Calculated properties

Formula	Space group	Method	Remark	Formation energy [eV per atom]	expt.
Ba2Mn2Al5In	I4/mmm, no. 139	r²SCAN	-	-0.11	-
Ca4ZrPd5	P4/mmm, no. 123	mBEEF	doubtful: it includes the strain energy of another functional's geometry	-0.72	-
SnPb4HgSe6	C2, no. 5	PET-MAD-S 1.6 (machine-learned potential)	-	-0.54	-
YRhBi2	C2/m	r²SCAN	doubtful: it includes the strain energy of another functional's geometry	-0.59	-
TiAgZnIn	P4mm, no. 99	PET-MAD-S 1.6 (machine-learned potential)	-	-0.13	-
Pd4In3Al	P4/mmm, no. 123	HSE	doubtful: it includes the strain energy of another functional's geometry	-0.80	-
Y4Al2O	I4/mmm, no. 139	HSE	doubtful: it includes the strain energy of another functional's geometry	-1.12	-
SrMgLaIn	P4mm, no. 99	SevenNet-0 (machine-learned potential)	-	-0.31	-
YSc2N3	P2_1/m, no. 11	DFT-LDA	doubtful: it includes the strain energy of another functional's geometry	-2.19	-
Zr5Al3	I4/mcm, no. 140	r²SCAN	-	-0.42	formation enthalpy = -384 kJ/mol (Knudsen effusion)
BaHfAs2O8	C2/m, no. 12	mBEEF	doubtful: it includes the strain energy of another functional's geometry	-2.53	-
Pd2Cu7Al3	Imm2, no. 44	PET-OMat-S (machine-learned potential)	-	-0.33	-
Sr6MgAg	I4/mmm, no. 139	GGA-PBEsol	-	-0.05	-
Hf3TiS8	R-3m, no. 166	rVV10	-	-1.61	-
Ca2Zn4Al3Sn	C222, no. 21	r²SCAN	-	-0.33	-
Ti2Ru	Cmcm, no. 63	r2SCAN+SOC	doubtful: it includes the strain energy of another functional's geometry	-0.58	-
Cs2AlF5	P4/mmm, no. 123	HSE	-	-3.37	-
Hf3Fe	Cmcm, no. 63	GGA-PBEsol	-	-0.16	-
Ta2Nb4MoC7	R-3m	GGA-PBEsol	-	-0.55	-
PtSe2	Pnma, no. 62	MS1	doubtful: it includes the strain energy of another functional's geometry	-0.28	-
InSO3H	P-1, no. 2	MS2	doubtful: it includes the strain energy of another functional's geometry	-0.94	-
MgCu2SnSe4	P-42m, no. 111	GGA-PBEsol	-	-0.48	-
Ti2V2C3	C2/m, no. 12	GGA-PBEsol	-	-0.77	-
Li2Ta3N5	C2/m, no. 12	GGA-PBEsol	-	-1.25	-